DFT-PBEsol run on fluorite-type cobalt disilicide (Fm-3m) finished: electronic DOS in a window of about ±0.2 eV centered on the Fermi energy = 0.339 states/eV per atom, Fermi-surface average of v_F = 7.560 10⁵ m/s
PET-OMAD-S (machine-learned potential) run on Pb2ZrSnO6 (lead zirconium tin oxide) (Imm2) finished: mean atomic volume = 14 A^3/atom
DFT-PBE run on trigonal barium disilicide finished: electronic DOS in a window of about ±0.2 eV centered on the Fermi energy = 0.386 states/eV per atom, Fermi-surface average of v_F = 5.737 10⁵ m/s
PBE+D3 run on PbGeC2 (P-4m2), +1% uniaxial deformation along [110] finished: wavenumber of the lowest-lying optical phonon at the Brillouin zone centre (negative if imaginary) = 140.1 cm⁻¹
HSE06@PBE run on InAl5As6 (Pmm2), on the lattice of GaAl5As6 finished: computed band gap E_g = 1.8 eV
PET-OMat-S (machine-learned potential) run on SrCuSb (strontium copper antimonide) (F-43m) finished: wavenumber of the lowest-lying optical phonon at the Brillouin zone centre (negative if imaginary) = 108.9 cm⁻¹
DFT-PBEsol run on GeSi4C5 (I-4), lattice parameters set to SnSi4C5 values finished: directionally averaged hole effective mass (harmonic mean) = 0.449 m0
GLLB-SC run on CdZn3Te4 (Cm), -1.5% biaxial strain in the (001) plane finished: directionally averaged hole effective mass (harmonic mean) = 0.221 m0
DFT-PBE run on Sr-Co-Ga compound Sr3Co2Ga6 (Immm) finished: net magnetization = 0.0 Bohr magnetons per atom
rigid-ion Morse (force field) run on GeTiO4 (Pmmm) finished: mean atomic volume = 10 A^3/atom
PW91 run on Ta2GeSi3 (Amm2) finished: mean atomic volume = 15 A^3/atom
r²SCAN+rVV10 run on LaTaO4 (lanthanum tantalate) (P2/c), -1% uniaxial deformation along [001] finished: directionally averaged hole effective mass (harmonic mean) = 1.839 m0, E_strained − E_unstrained = 0.816 meV per atom, uniaxial stress (tension positive) = -1.887 GPa
DFT (r2SCAN) run on Pb2ScTaO6 (lead scandium tantalate) (P4/mmm) finished: mean atomic volume = 13 A^3/atom
DFT (r2SCAN) run on CoNi3Ge2Si2 (Pmm2) (remark: doubtful: the k-mesh, or the interpolation on it, may be too coarse) finished: lattice parameter a = 3.092 Å, b = 3.283 Å
GW (G0W0 from LDA) run on MgZnO2 (magnesium zinc oxide) (P3m1), biaxial ε_∥ = +3%, (11-20) plane finished: computed lowest direct bandgap = 3.579 eV [measured: MgZnO2 (alloy, P63mc): band gap 4.5 eV (film)]
r²SCAN+rVV10 run on Co-Fe compound CoFe (P-6m2) (remark: doubtful: a missing or small moment may come from starting with too little spin, or none) finished: mean atomic volume = 10 A^3/atom [measured: CoFe (Pm-3m): volume 11.66 Å³/atom (diffraction)]
DFT-PBEsol run on HgZnSe2 (P3m1), -1.6% biaxial strain in the (10-10) plane finished: mean atomic volume = 25 A^3/atom
MACE-MPA-0 (machine-learned potential) run on Zn2HfSnO6 (zinc hafnium tin oxide) (P21/c), biaxial ε_∥ = -3%, (010) plane finished: mean atomic volume = 11 A^3/atom
DFT-PBEsol run on AlTaO4 (aluminum tantalate) (P-4m2) finished: computed band gap E_g = 2.9 eV
DFT (LDA) run on MgPbO2 (magnesium lead oxide) (P4mm) finished: electron band mass = 0.31 m0
DFT-PBEsol run on HfNbNO3 (P21) finished: computed band gap E_g = 2.5 eV
DFT-PBE run on HfS2 (hafnium disulfide) (Fm-3m) finished: mean atomic volume = 20 A^3/atom
SevenNet-l3i5 (machine-learned potential) run on BaAl2TiO6 (barium aluminum titanium oxide) (R32) (remark: without LO-TO splitting) finished: maximum zone-center phonon frequency (no LO-TO splitting) = 780 cm⁻¹
DFT-PBE run on NaLiB2O4 (I-4), at 4.5 GPa finished: lattice parameter a = 4.443 Å, c-axis length = 19.19 Å, mass density = 3.039 g/cm^3, average nearest-neighbor distance = 1.644 Å, shortest Na–X distance (X in the first shell) = 2.160 Å, first-shell Na bond distance (max.) = 2.183 Å